Simulation summary

Crystal & Symmetry & Case & Theory & Mean atomic volume [Å3/atom] & experimental value \\
\hline
orthorhombic Sn$_2$CTe$_6$ & No. 21 & 2 GPa & PET-OMat-S (machine-learned potential) & 40.9 & - \\
InGa4P3As2 & R3m & +1% uniaxial strain along [0001] & GGA-PBE & 23.2 & - \\
trigonal SnSi$_5$C$_6$ & No. 156 & - & GFN1-xTB (tight binding) & 11.6 & - \\
In2NSb & P-4m2 & - & SCAN & 23.7 & - \\
tetragonal CoNiCu & No. 107 & (100) plane strained biaxially by +1% & EAM (force field) & 11.4 & - \\
hexagonal MoSSe & No. 187 & +0.5% uniaxial strain parallel to [0001] & SevenNet-l3i5+D3(BJ) (machine-learned potential) & 18.6 & - \\
zincblende mercury sulfide & - & - & AM05 & 26.3 & volume = 25.05 Å³/atom (diffraction) \\
orthorhombic ZrAlPb$_2$ & No. 51 & - & PET-OMat-S (machine-learned potential) & 24.8 & - \\